Simulation summary

Formula  Space group  Case  Functional  Result  experiment
Ti3CrN4  Pmmm  W substituting for Ti (site 2 of 2), 1 in 12  SevenNet-0 (machine-learned potential)  substitution energy 3.1 eV  -
tetragonal ZrNi4P2 (001)  P42/mnm  5.3 Å slab  DFT (r2SCAN)  theoretical bandgap 0.0 eV  -
tetragonal Hf4NiAl  I422  Ge_Al, 1 out of 4  PET-OMat-S (machine-learned potential)  substitution energy -1.1 eV  -
CuRu2PtZn  C2/c  -  r2SCAN-L  theoretical bandgap 0.0 eV  -
tetragonal Ba4Sr4Ca5 (101)  I4/m  16.5 Å slab  r2SCAN+D3(BJ)-ATM  electronic density of states near the Fermi level (within about 0.2 eV) 1.408 states/eV per atom  -
L12 TaCo3  Pm-3m  Al substituting for Ta, 1 in 8  HISS  electronic density of states near the Fermi level (within about 0.4 eV) 0.231 states/eV per atom  -
monoclinic Mg2Zn3Al2 (110)  C2/m  11.1 Å slab  DFT (PBEsol)  electronic density of states near the Fermi level (within about 0.2 eV) 0.362 states/eV per atom  -
orthorhombic Ba3OsRu2Rh3P6  F222  -  DFT (PBEsol)  longitudinal wave velocity of the polycrystalline aggregate 4.887 km/s; transverse sound velocity v_t of the polycrystalline aggregate 2.761 km/s; θ_D from elastic constants 340.6 K  -
monoclinic Ba2Zr3O8  C2/m  V_Ba[0], periodic cell with 26 atoms  DD-r2SCANH  theoretical E_gap (HOMO-LUMO) 3.276 eV; cell spin magnetic moment 2 μB; largest on-site spin moment 0.875 μB  -
NaLi2Sb  Fm-3m  (110) surface, 16.7 Å film  DFT (PBEsol)  surface formation energy 0.6 J/m²  -
monoclinic BaTiO3 (001)  C2/m  12.1 Å slab  HISS  electron affinity (EA) 1.9 eV  BaTiO3 (phase not stated): electron affinity = 3.82 eV (conduction band minimum relative to vacuum)
rhombohedral MgNi2IrO6  R3  Ni_Ir[0], vs. pure elements, 40 atoms/cell  DFT (PBEsol)  formation energy -0.1 eV  -
trigonal Hg2ZnSTe2 (11-20)  P3m1  8.7 Å slab  DFT (PBEsol)  surface formation energy 0.2 J/m²  -
tetragonal Ti4RhCo (101)  P4/mmm  11.4 Å slab  DFT (r2SCAN)  theoretical bandgap 0.0 eV  -
rhombohedral BiFeO3  -  -  DFT-LDA  largest on-site spin moment 3.514 μB  ordered moment = 3.9 μB (for Fe, give or take 0.2, including the spin that spreads onto neighbouring oxygen, at 5 K, by inelastic neutron scattering, on a single crystal)
tetragonal NiAg2Al4 (100)  I4mm  5.7 Å slab  HSEsol  theoretical bandgap 0.0 eV  -